Computed values

We ran PBEsol on GeSiC2 in P3m1 (under -1% of biaxial strain in the (0001) plane) and found that its lattice constant a is 3.118 Å and its lattice constant c is 10.36 Å.
When an indium dopant on a zirconium site (In_Zr) in cubic MnZrF₆ in #225 (1 out of 4) is calculated with PBEsol, the net spin moment of the cell is 19 μB and the largest spin moment on one atom is 4.520 μB.
When an indium dopant on a magnesium site (In_Mg) (site 1 of 2) in ordered Mg₀.₈Cd₀.₂Ag in #123 (with 12.5% indium) is calculated with PBE, the density of states within about 0.4 eV of the Fermi level is 0.271 states/eV per atom.
We ran PBEsol on the (11-20) surface of PbSnSSe in R3m (6.3 Å film) and found that its surface energy is 0.47 J/m2.
When ordered Cd₀.₅Zn₀.₅Se(112̄0) in #156 (thickness t = 8.3 Å) is calculated with LDA, the calculated smallest direct gap is 1.752 eV. Experimentally, bulk Cd0.5Zn0.5Se (alloy, F-43m) has a band gap of 2.1 eV (experimental value quoted from Adachi's 2009 compilation).
When GeSi₅P₇N in #6 is calculated with PET-OMat-S (machine-learned potential), the formation energy is -0.21 eV/atom.
We ran rev-vdW-DF2 on Pb₃SnO₄ in #6 and found that its calculated smallest direct gap is 1.665 eV.
We ran PBEsol on Al₂Cu(001) in #10 (thickness t = 13.2 Å) and found that its surface energy is 1.09 J/m2.
We ran PBEsol on a thin film exposing the (111) face of PtSn₂ (thickness of about 11 Å, with substitution of the outermost Sn by Ag) and found that its density of states within about 0.2 eV of the Fermi level is 0.385 states/eV per atom.
When ordered InP₀.₅Sb₀.₅(112̄0) in #160 (thickness t = 4.4 Å) is calculated with SevenNet-l3i5 (machine-learned potential), the surface energy is 0.32 J/m2.
When GeP in #12 is calculated with MACE-MPA-0+D3(BJ) (machine-learned potential), the volume is 20.7 Å³/atom. As measured, GeP (C2/m) has a volume of 20.75 Å³/atom (90 K, diffraction).
When CoNiCu(100) in #107 (thickness t = 3.7 Å) is calculated with PBE, the work function is 4.16 eV.
When Na₂BiSbO₆ in #146 is calculated with PBE, the lattice constant a is 5.534 Å and the lattice constant c is 16.25 Å.
When ZrVC2 in P4/mmm is calculated with PBEsol, the density of states within about 0.2 eV of the Fermi level is 0.470 states/eV per atom and the mean Fermi velocity is 4.070 10⁵ m/s.
When a two-dimensional crystal of ordered AlTe₀.₅Se₀.₅ in #160 (3-layer-thick film) is calculated with LDA, the cleavage energy is 0.15 J/m2.
When ordered Hf₀.₅Ti₀.₅O₂ in #119 is calculated with PBEsol, the lattice constant a is 3.878 Å and the lattice constant c is 10.03 Å.
We ran PET-MAD-S 1.6+D3(BJ) (machine-learned potential) on ordered AlAs₀.₇₅P₀.₂₅ in #215 and found that its longitudinal speed of sound in a polycrystal is 6.124 km/s, its transverse speed of sound in a polycrystal is 3.504 km/s and its elastic Debye temperature is 413.8 K.
We ran WC on GaScPN in #119 (remark: doubtful: it includes the strain energy of another functional's geometry) and found that its formation energy is -0.78 eV/atom.
We ran MACE-MPA-0 (machine-learned potential) on YCuOTe(112̄0) in #156 (thickness t = 8.0 Å) and found that its surface energy is -0.02 J/m2.
We ran PBEsol on NaMnSb(100) in #129 (thickness t = 10.8 Å) (remark: not the ground state) and found that its mean distance to the nearest neighbour is 2.790 Å, its distance between the film's outermost nuclei is 8.749 Å and its shortest distance between two atoms is 2.575 Å.
When trigonal Li₂ZrF₆(101̄0) (thickness t = 12.9 Å) is calculated with LAK, the electron affinity is 1.86 eV.
When CuAl₄ in #87 is calculated with PBEsol, the volume is 15.1 Å³/atom.
We ran PBEsol on ordered SrCaSn₀.₂₅Ge₀.₇₅ in #6 and found that its formation energy is -0.64 eV/atom.
We ran PBEsol+D3(BJ) on an antimony dopant on a silicon site (Sb_Si) in ordered MgGe₀.₅Si₀.₅N₂ in #7 (1 out of 4) and found that its calculated widest gap near the Fermi level is 2.218 eV and its calculated gap between filled and empty levels is 0.000 eV.
When Ba₆N₂BiSb in #187 is calculated with PBE (remark: doubtful), the static dielectric constant is 43.1.
When CaCd₃C₄O₁₂ in #2 is calculated with MACE-MPA-0 (machine-learned potential), the elastic Debye temperature is 371.0 K.
We ran PBE+D3(BJ) on a two-dimensional crystal of Hf₂TiS₆ in #12 (2-layer-thick film) and found that its electron affinity is 5.60 eV.
We ran Stillinger-Weber (force field) on a neutral single vacancy (V_Si) (site 1 of 3) in open-framework Si (Si24) in #63 (36-atom cell, chemical potentials of the pure elements) and found that its formation energy is 3.29 eV.
When rock-salt TiN in Fm-3m is calculated with r2SCAN, the density of states within about 0.2 eV of the Fermi level is 0.409 states/eV per atom and the mean Fermi velocity is 7.273 10⁵ m/s.
We ran PET-MAD-S 1.6 (machine-learned potential) on Ga₂AlAs₃ in #156 and found that its volume is 22.8 Å³/atom.
We ran PET-OMAD-S (machine-learned potential) on a neutral Se vacancy in TaMoS2Se2 in P-6m2 (24-atom cell, from the pure elements) (remark: doubtful: it includes the strain energy of another functional's geometry) and found that its formation energy is 3.28 eV.
We ran PET-OMat-S (machine-learned potential) on TiVSi4 in P2/c (remark: without LO-TO splitting) and found that its highest zone-center phonon is 446 cm-1.